Q: What does HSE give for sodium indate (#166)?
A: The calculated least direct gap is 3.74 eV.
In experiments on it, the band gap is 3.9 eV (rhombohedral delafossite, powder, diffuse reflectance spectroscopy).

Q: What does r²SCAN give for the Sc₃IrC₄(010) surface (#12)?
A: The work function is 1.99 eV.

Q: What does r²SCAN give for KScO₂ (#166)?
A: The shear modulus is 69 GPa and the Young's modulus is 172 GPa.

Q: What does G0W0@r2SCAN give for Sc₂Ti₂O₇ (#227)?
A: The calculated excess of the least direct gap over the band gap by G0W0, before the exciton is 0.04 eV.

Task: estimate the r²SCAN result for AgAlSnTe₄ (#82).
Answer: volume 34.0 Å³/atom

Q: What does r²SCAN give for pyrochlore Er₂V₂O₇?
A: The volume is 11.1 Å³/atom.

Q: What does r²SCAN give for the LuFe₆Sn₆(10-10) surface (#191)?
A: The surface energy is 1.06 J/m2.

Q: What does r²SCAN give for Ni₂Pd₃ (#15)?
A: The density is 10.78 g/cm³, the energy above competing phases is 47 meV/atom, the cohesive energy is 4.29 eV/atom and the states at Fermi level is 0.87 per eV per atom.

Task: estimate the r2SCAN+U result for the Ba₂NiUO₆(110) surface (#225).
Answer: surface energy 0.97 J/m2

Task: estimate the r²SCAN result for Y₃ZnIn₂ (#123).
Answer: density 6.18 g/cm³, energy above competing phases 25 meV/atom, cohesive energy 3.66 eV/atom and states at Fermi level 0.53 per eV per atom

Q: What does HSE give for zirconium pyrophosphate (#58)?
A: The calculated least direct gap is 6.11 eV, the density is 2.82 g/cm³ and the energy above competing phases is 14 meV/atom.
Experimentally, ZrP2O7 (cubic, Pa-3) has a density of 3.135 g/cm³.

Task: estimate the HSE result for vanadium monoxide (#59).
Answer: bulk modulus in HSE06 181 GPa, shear modulus in HSE06 104.2 GPa and Young's modulus in HSE06 262 GPa

Q: What does r²SCAN give for La₃YO₆ (#8)?
A: The volume is 16.1 Å³/atom.

Q: What does r2SCAN+rVV10 give for chalcopyrite lithium aluminum telluride?
A: The density is 4.05 g/cm³, the energy above competing phases is -56 meV/atom and the cohesive energy is 3.42 eV/atom.

Task: estimate the AFQMC on cohesion (against r2SCAN) result for Cs3AsS4 (I-43m).
Answer: correction by AFQMC to the cohesive energy 0.10 eV per atom

Task: estimate the r²SCAN result for Lu3Ru (Pnma).
Answer: shear modulus 35 GPa and Young's modulus 91 GPa

Q: What does the RPA on formation and cohesion (on r2SCAN's orbitals) give for ilmenite sodium antimonate?
A: The formation energy by the RPA is -1.82 eV per atom and the cohesive energy by the RPA is 4.04 eV per atom.

Q: What does RPBE against the same mixture relaxed again give for Ca4Al2Si2O11 (C2) (compare: mixture)?
A: The energy in RPBE above the mixture of its competing phases is 99 meV per atom.

Task: estimate the r2SCAN+U result for BaVSi2O7 (I4/m).
Answer: volume 13.0 Å³/atom

Q: What does r2SCAN+rVV10 give for AgCdGaTe₃ (#8)?
A: The volume is 31.7 Å³/atom.

Q: What does r²SCAN give for Zr₂Fe₃Al (#194)?
A: The gain of a non-collinear order over the lowest collinear one is 0.0 meV per magnetic atom, the gain of a non-collinear order with the crystal held is 0.0 meV per magnetic atom, the gain of a non-coplanar order over the lowest flat or collinear one is 0.0 meV per magnetic atom, the gain of the lowest order found, collinear or not, over the try's own is 0.0 meV per magnetic atom, the net moment per magnetic atom with spins free to turn is 0.00 μB and the magnetisation with spins free to turn is 0.00 T.

Task: estimate the r2SCAN+DMFT on the frontier bands at 600 K, paramagnetic result for GeV₂O₆ (#2).
Answer: gap of the paramagnet by DMFT on the frontier bands 1.84 eV and lasting local moment by DMFT on the frontier bands 1 μB

Task: estimate the r2SCAN+DMFT at 600 K with a fixed double counting result for Mn₃GaC (#221).
Answer: magnetic ions' share of the states at the poorer edge of the gap by DMFT, taken as 0 if there is no gap or a wide band sets it 0.00 %

Task: estimate the r2SCAN+DMFT at 600 K with a fixed double counting, paramagnetic result for Ti₆InSb (#38) (double counting: fixed, bands: r2scan, kelvin: 600).
Answer: paramagnet's gap by DMFT 0.0 eV, mass enhancement by DMFT 1.30, electronic heat capacity coefficient γ by DMFT, per formula unit 21.0 mJ/(mol K²), paramagnet's largest lasting local moment along one axis by DMFT 0.34 μB and largest instantaneous local moment along one axis by DMFT 1.67 μB